Computed values

BCo<sub>2</sub>FO<sub>3</sub> [R-3c, #167]; PBEsol (remark: not the ground state); mean atomic volume: 15.6 Å^3/atom
InMg<sub>5</sub>Ni [P4/mmm, #123]; TPSS; D(E) averaged from about 0.2 eV below to about 0.2 eV above E<sub>F</sub>: 0.400 states/eV per atom
CH<sub>3</sub>Cl<sub>3</sub>Sn [Pnma, #62]; rVV10; average electron effective mass: 0.67 m_e
Ga<sub>2</sub>STe<sub>2</sub> [Imm2, #44]; DSH; computed energy gap: 2.65 eV
ordered Ga<sub>0.4</sub>Al<sub>0.6</sub>P [Cm, #8], +0.75% [100] uniaxial strain; MACE-MPA-0+D3(BJ) (machine-learned potential); mean atomic volume: 20.3 Å^3/atom
Cr<sub>8</sub>Mo [I4/mmm, #139]; TM (remark: doubtful: it includes the strain energy of another functional's geometry); heat of formation: 0.08 eV/atom
Mg<sub>2</sub>O<sub>6</sub>SbSc [R3, #146]; PBEsol; wavenumber of the lowest-lying optical phonon at the Brillouin zone centre (negative if imaginary): 215.9 cm^-1; average electronic part of the relative permittivity: 3.975; directionally averaged long-wavelength refractive index: 1.994; extraordinary minus ordinary refractive index: -0.014
RbTlAu2I4 [I222]; HSE06; heat of formation: -0.74 eV/atom
C4H12P10S8 [P-1], at 2 GPa; N12; computed energy gap: 0.63 eV
Cd<sub>5</sub>GaMn<sub>2</sub> [Pbam, #55]; PET-OMat-S (machine-learned potential); bulk modulus B<sub>0</sub>: 55 GPa
rutile vanadium dioxide, +1.5% [110] uniaxial strain; MACE-MPA-0 (machine-learned potential); strain energy: 1.984 meV atom⁻¹; stress along the uniaxial loading direction (positive for tension): 3.712 GPa
α-zinc phosphide, -2.4% [001] uniaxial strain; r²SCAN; average electron effective mass: 0.17 m_e
Hf2GeSiO8 [P-4m2], +1.5% biaxial strain in the (001) plane; PET-MAD-S 1.6+D3(BJ) (machine-learned potential); strain energy: 4.493 meV atom⁻¹; average in-plane stress (tensile positive): 4.053 GPa
AsCo<sub>2</sub>Ni<sub>9</sub> [P4/mmm, #123]; PET-OMat-S (machine-learned potential) (remark: without LO-TO splitting); highest-frequency Γ mode without LO–TO splitting: 272 cm^-1
tetragonal lead(II) oxide; ωB97X; computed lowest direct bandgap: 7.450 eV; vs lab value: smallest direct gap 2.84 eV (300 K, optical absorption)
AgCdFSe [P4/nmm, #129]; TM; mean atomic volume: 17.2 Å^3/atom